Computed values

With GGA-PBEsol, we obtain for Ba3Be3As2PH3 in R3 (+2.4% biaxial strain in the (10-10) plane, other dimensions held) a mean in-plane stress, positive in tension of 3.131 GPa. With r²SCAN, we obtain for Pt2PdMn3 in P3m1 (in the ferromagnetic phase) a calculated band gap of 0.00 eV. With GGA-PBEsol, we obtain for thulium oxysulfide in P-3m1 a density of states within about 0.2 eV of the Fermi level of 2.908 states/eV per atom, a spin polarisation near the Fermi level of -98.77 % and a largest spin moment on one atom of 1.776 μB. With GGA-PBEsol, we obtain for Ba2AgNiSb2 in P-6m2 a density of 6.551 g/cm³, a mean distance to the nearest neighbour of 2.931 Å, a lattice constant a of 4.579 Å, a lattice constant c of 9.559 Å and a mean distance from the Ag site to its 3 nearest neighbours of 2.644 Å. Calculations on CsRbBi3 in Fmmm with r²SCAN yield a density of 5.877 g/cm³, a mean distance to the nearest neighbour of 3.370 Å, a lattice constant a of 9.245 Å, a lattice constant b of 11.77 Å, a lattice constant c of 17.56 Å and a mean distance from the Rb site to its 10 nearest neighbours of 4.021 Å. Calculations on Zr3Ta5N8 in Amm2 with r2SCAN+SOC yield a formation energy of -1.44 eV/atom. With r2SCAN+D3(BJ), we obtain for C36H22Br3N10 in P-1 a volume of 11.8 Å³/atom. In experiments on C36H22Br3N10 (P-1), the volume is 12.88 Å³/atom (293 K, diffraction). With HSE06, we obtain for V4W in I4/m a calculated band gap of 0.00 eV. With MACE-MPA-0 (machine-learned potential), we obtain for CrFe3Te4 in P-43m (remark: without LO-TO splitting) a highest zone-center phonon frequency of 213 cm-1. With GFN1-xTB (tight binding), we obtain for Zr2Ti5C3N4 in R3m ((0001) biaxial strain, ε = +1.2%) a mean in-plane stress, positive in tension of 5.198 GPa. Calculations on Ca2In in Cmc21 with BEEF-vdW yield an energy relative to the P-62m structure of 99.56 meV/atom. Calculations on Lu3RuGa2Zn3 in P-62m (on the lattice of Sc3RuGa2Zn3) with r²SCAN (remark: doubtful) yield a shear modulus (Hill average) of 35.86 GPa, a Young's modulus (Hill average) of 97.97 GPa, a Poisson's ratio (Hill average) of 0.366, a longitudinal speed of sound in a polycrystal of 4.066 km/s, a transverse speed of sound in a polycrystal of 1.869 km/s and an elastic Debye temperature of 242.5 K. Calculations on Bi2YS4Cl in C2/m with GGA-PBEsol yield a hole mass (harmonic mean over directions) of 0.724 m_e, a shear modulus (Hill average) of 29.41 GPa, a Young's modulus (Hill average) of 74.55 GPa, a Poisson's ratio (Hill average) of 0.267 and a longitudinal speed of sound in a polycrystal of 3.955 km/s. Calculations on inverse Heusler Fe2CoGe ((110) biaxial strain, ε = +1%) with GGA-PBEsol yield a net magnetic moment of 1.25 μB/atom. In the lab, unstrained Fe2CoGe (F-43m) shows a saturation moment per atom of 1.35 μB (polycrystal, 5 K, SQUID magnetometry at 5 T). With GGA-PBEsol, we obtain for PdGeS in Pca21 ((010) biaxial strain, ε = -0.75%) a volume of 16.6 Å³/atom. Calculations on Mn2SiGe in P21 with r²SCAN yield a density of 6.913 g/cm³, a mean distance to the nearest neighbour of 2.371 Å, a lattice constant a of 4.658 Å, a lattice constant b of 4.658 Å, a lattice constant c of 4.663 Å and a β of the conventional cell of 90.81 °.